GW (G₀W₀@r2SCAN) run on orthorhombic GeSiCSn (I212121), +1% uniaxial strain along [010] finished: computed smallest direct gap = 1.286 eV
r2SCAN meta-GGA run on monoclinic YScN2 (C2), +1% biaxial strain in the (010) plane finished: volume = 13 Å³/atom
HSEsol run on orthorhombic Ga4Al3P2As5 (Imm2), at 4 GPa finished: computed band gap = 1.9 eV
DFT (PBEsol) run on cubic Rb3CoH6 (Fm-3m), +2.4% biaxial strain in the (111) plane finished: median energy of the optical transitions = 5.989 eV, energy relative to the unstrained cell = 2.170 meV/atom, mean in-plane stress, positive in tension = 1.088 GPa
TM run on tetragonal Ta3MnFe2 (P4/mmm) finished: volume = 14 Å³/atom
r2SCAN+D3(BJ) run on monoclinic PNO2F6 (C2/m), +1% biaxial strain in the (001) plane finished: energy relative to the unstrained cell = -0.328 meV/atom, mean in-plane stress, positive in tension = 0.393 GPa
HSE06 hybrid DFT run on orthorhombic Sc8In2AlGa (Imm2) finished: computed band gap = 0.0 eV
r2SCAN meta-GGA run on wolframite-type ZnWO4, at 5 GPa finished: mean electron effective mass = 1.45 m_e
CAM-B3LYP run on CsCdCl2Br (P4/mmm) finished: computed smallest direct gap = 5.773 eV, shear modulus (Hill average) = 14.77 GPa, Young's modulus (Hill average) = 38.41 GPa, elastic constant C11 = 55.78 GPa, elastic constant C12 = 23.49 GPa, elastic constant C13 = 19.37 GPa
HSE06 hybrid DFT run on tetragonal Na2MgTiS4 (I-42m) finished: mean electron effective mass = 1.37 m_e
r2SCAN meta-GGA run on trigonal SrPb2Te3 (P-3m1) finished: mean electron effective mass = 0.20 m_e
B3PW91 run on stillwellite-type PbBPO5 finished: onset of strong absorption (10 per μm) = 6.729 eV, reflectance at 589 nm = 8.115 %, refractive index at 589 nm = 1.797, extinction coefficient at 589 nm = 0.000, refractive index at 193 nm = 2.236, extinction coefficient at 193 nm = 0.003
r2SCAN meta-GGA run on Sb2S3, atomically thin sheet, +1.6% uniaxial strain along a shortest lattice vector, other dimensions held finished: electron affinity = 4.2 eV
r2SCAN-L run on SrCaMg2Ag4 (Pmm2), +2.4% biaxial strain in the (010) plane finished: density of states within about 0.2 eV of the Fermi level = 0.464 states/eV per atom
r2SCAN+D4 run on monoclinic P4S9 (P21/c), -1% uniaxial strain along [100] (remark: doubtful) finished: hole mass (harmonic mean over directions) = 3.075 m_e
r2SCAN+D3(BJ) run on monoclinic LiBi4Ta3O14 (C2/c) (remark: without LO-TO splitting) finished: highest zone-center phonon frequency = 878 cm-1
HSE06 hybrid DFT run on cubic TiIr2 (Fd-3m) finished: density of states within about 0.2 eV of the Fermi level = 0.944 states/eV per atom, shear modulus (Hill average) = 139.5 GPa, Young's modulus (Hill average) = 359.4 GPa, energy relative to the Cmmm structure = 523.9 meV/atom, Poisson's ratio (Hill average) = 0.288, longitudinal speed of sound in a polycrystal = 5.516 km/s
DFT (PBEsol) run on hexagonal BaPdO3 (P63mc), on the lattice of CaPdO3 finished: mean electron effective mass = 1.03 m_e
DFT (PBEsol) run on TiPdGe (P-62m), +1.6% uniaxial strain along [0001] finished: volume = 15 Å³/atom; vs measured: unstrained TiPdGe (P-62m): volume 15.52 Å³/atom (293 K, diffraction)
PBEsol+DMFT run on tetragonal RuPt6Ni (P4/mmm) finished: largest lasting moment of a d shell in the paramagnet = 0.573 μB, largest instantaneous moment of a d shell = 1.696 μB, mass enhancement of the quasiparticles = 1.396
DFT-LDA run on rhombohedral C4H6N4O4 (R-3) finished: computed smallest direct gap = 2.946 eV
PET-MAD-S 1.6 (machine-learned potential) run on cubic Ba4AsTe3 (Pm-3m) finished: volume = 42 Å³/atom
MACE-MPA-0 (machine-learned potential) run on tetragonal RuAuCd2In2 (P4/mmm) finished: formation energy = 0.0 eV/atom
SCAN+rVV10 run on trigonal W2VS5Te (P3m1) finished: formation energy = -0.8 eV/atom
PBEsol+DMFT run on orthorhombic Dy2FeRu3Si4 (C222) finished: largest lasting moment of a d shell in the paramagnet = 0.349 μB, largest instantaneous moment of a d shell = 1.726 μB, mass enhancement of the quasiparticles = 1.199
HSE06 hybrid DFT run on orthorhombic VZnHgGa (Pmma) (remark: doubtful: it includes the strain energy of another functional's geometry) finished: energy relative to the Pmmm order = 14.32 meV/atom
r2SCAN meta-GGA run on orthorhombic Zr3PbC (Cmcm) finished: formation energy = -0.7 eV/atom
r2SCAN meta-GGA run on rhombohedral Pb2CdSn2S5 (R-3m) finished: volume = 25 Å³/atom
DFT (PBEsol) run on SnAt2 (P63mc) finished: computed band gap = 1.0 eV
SevenNet-0 (machine-learned potential) run on Hf4CB (I41md) finished: formation energy = -0.5 eV/atom
r2SCAN meta-GGA run on monoclinic Pt2CuAl4 (C2/m), on the lattice of Ni2CuAl4 finished: density of states within about 0.2 eV of the Fermi level = 0.265 states/eV per atom
PET-OMat-S (machine-learned potential) run on tetragonal Sr3Mg4La (P4/mmm) finished: lowest optical phonon at the zone centre (negative if imaginary) = 46.94 cm⁻¹